First-principles data

compound  symmetry  method  result  expt.
orthorhombic SrPd2Ga3  Cmcm  r2SCAN meta-GGA  unscreened plasma frequency 4.11 eV; rms band velocity at the Fermi level 5.42 ×10⁵ m/s; interconnect figure of merit ρλ 17.2 ×10⁻¹⁶ Ω m²; lowest plasma frequency ω_p 3.55 eV; Drude plasma energy (maximum over directions) 4.44 eV; ρλ product along the best axis 14.3 ×10⁻¹⁶ Ω m²  -
tetragonal Y2Pt4Al3Sn  P-4m2  r2SCAN meta-GGA  unscreened plasma frequency 3.93 eV; rms band velocity at the Fermi level 4.88 ×10⁵ m/s; interconnect figure of merit ρλ 17.0 ×10⁻¹⁶ Ω m²; lowest plasma frequency ω_p 2.13 eV; Drude plasma energy (maximum over directions) 4.57 eV; ρλ product along the best axis 12.3 ×10⁻¹⁶ Ω m²  -
monoclinic BaPt2SnSb  P21/m  r2SCAN meta-GGA  unscreened plasma frequency 3.77 eV; rms band velocity at the Fermi level 5.57 ×10⁵ m/s; interconnect figure of merit ρλ 21.7 ×10⁻¹⁶ Ω m²; lowest plasma frequency ω_p 2.12 eV; Drude plasma energy (maximum over directions) 4.64 eV; ρλ product along the best axis 14.6 ×10⁻¹⁶ Ω m²  -
TiNi3Zn2  P-3m1  r2SCAN meta-GGA  unscreened plasma frequency 3.26 eV; rms band velocity at the Fermi level 3.11 ×10⁵ m/s; interconnect figure of merit ρλ 15.2 ×10⁻¹⁶ Ω m²; lowest plasma frequency ω_p 2.44 eV; Drude plasma energy (maximum over directions) 3.60 eV; ρλ product along the best axis 12.5 ×10⁻¹⁶ Ω m²  -
hexagonal Zr6FeP2  P-62m  r2SCAN meta-GGA  unscreened plasma frequency 2.19 eV; rms band velocity at the Fermi level 2.31 ×10⁵ m/s; interconnect figure of merit ρλ 25.2 ×10⁻¹⁶ Ω m²; lowest plasma frequency ω_p 1.67 eV; Drude plasma energy (maximum over directions) 2.97 eV; ρλ product along the best axis 14.9 ×10⁻¹⁶ Ω m²  -
tetragonal CoNi4Cu  P4/mmm  r2SCAN meta-GGA  unscreened plasma frequency 6.48 eV; rms band velocity at the Fermi level 3.76 ×10⁵ m/s; interconnect figure of merit ρλ 6.04 ×10⁻¹⁶ Ω m²; lowest plasma frequency ω_p 6.39 eV; Drude plasma energy (maximum over directions) 6.52 eV; ρλ product along the best axis 5.64 ×10⁻¹⁶ Ω m²  -
Pb  Im-3m  r2SCAN meta-GGA  unscreened plasma frequency 9.82 eV; rms band velocity at the Fermi level 14.1 ×10⁵ m/s; interconnect figure of merit ρλ 7.35 ×10⁻¹⁶ Ω m²  Pb (Fm-3m): plasma energy 7.36 eV (Drude fit by eye to infrared optical constants)
orthorhombic La2RhIn3  Pmm2  r2SCAN meta-GGA  unscreened plasma frequency 3.30 eV; rms band velocity at the Fermi level 4.00 ×10⁵ m/s; interconnect figure of merit ρλ 19.9 ×10⁻¹⁶ Ω m²; lowest plasma frequency ω_p 2.16 eV; Drude plasma energy (maximum over directions) 4.56 eV; ρλ product along the best axis 11.4 ×10⁻¹⁶ Ω m²  -
monoclinic Y3CuAl3  C2/m  r2SCAN meta-GGA  unscreened plasma frequency 2.55 eV; rms band velocity at the Fermi level 3.00 ×10⁵ m/s; interconnect figure of merit ρλ 24.5 ×10⁻¹⁶ Ω m²; lowest plasma frequency ω_p 1.85 eV; Drude plasma energy (maximum over directions) 3.11 eV; ρλ product along the best axis 16.8 ×10⁻¹⁶ Ω m²  -
tetragonal HfCo2Cu  P4/mmm  r2SCAN meta-GGA  unscreened plasma frequency 3.43 eV; rms band velocity at the Fermi level 3.83 ×10⁵ m/s; interconnect figure of merit ρλ 18.3 ×10⁻¹⁶ Ω m²; lowest plasma frequency ω_p 2.93 eV; Drude plasma energy (maximum over directions) 3.65 eV; ρλ product along the best axis 16.1 ×10⁻¹⁶ Ω m²  -
orthorhombic Ni5AgZn6  Cmmm  r2SCAN meta-GGA  unscreened plasma frequency 6.31 eV; rms band velocity at the Fermi level 8.11 ×10⁵ m/s; interconnect figure of merit ρλ 10.5 ×10⁻¹⁶ Ω m²; lowest plasma frequency ω_p 5.40 eV; Drude plasma energy (maximum over directions) 7.77 eV; ρλ product along the best axis 7.08 ×10⁻¹⁶ Ω m²  -
orthorhombic Ca3Cu2Ga3  Cmcm  r2SCAN meta-GGA  unscreened plasma frequency 3.36 eV; rms band velocity at the Fermi level 3.94 ×10⁵ m/s; interconnect figure of merit ρλ 19.0 ×10⁻¹⁶ Ω m²; lowest plasma frequency ω_p 2.57 eV; Drude plasma energy (maximum over directions) 4.06 eV; ρλ product along the best axis 13.6 ×10⁻¹⁶ Ω m²  -
orthorhombic Y3AgS  Pnma  r2SCAN+rVV10  unscreened plasma frequency 1.81 eV; rms band velocity at the Fermi level 2.33 ×10⁵ m/s; interconnect figure of merit ρλ 38.6 ×10⁻¹⁶ Ω m²; lowest plasma frequency ω_p 0.83 eV; Drude plasma energy (maximum over directions) 2.64 eV; ρλ product along the best axis 19.5 ×10⁻¹⁶ Ω m²  -
monoclinic MnFe2  C2/m  r2SCAN meta-GGA  unscreened plasma frequency 2.52 eV; rms band velocity at the Fermi level 2.14 ×10⁵ m/s; interconnect figure of merit ρλ 19.1 ×10⁻¹⁶ Ω m²; lowest plasma frequency ω_p 1.60 eV; Drude plasma energy (maximum over directions) 3.03 eV; ρλ product along the best axis 13.4 ×10⁻¹⁶ Ω m²  -
monoclinic PdZnInGa  Cm  r2SCAN meta-GGA  unscreened plasma frequency 6.65 eV; rms band velocity at the Fermi level 11.1 ×10⁵ m/s; interconnect figure of merit ρλ 12.7 ×10⁻¹⁶ Ω m²; lowest plasma frequency ω_p 6.36 eV; Drude plasma energy (maximum over directions) 6.98 eV; ρλ product along the best axis 11.7 ×10⁻¹⁶ Ω m²  -
cubic AlTa4Se8  F-43m  r2SCAN meta-GGA  unscreened plasma frequency 1.28 eV; rms band velocity at the Fermi level 1.52 ×10⁵ m/s; interconnect figure of merit ρλ 48.1 ×10⁻¹⁶ Ω m²  -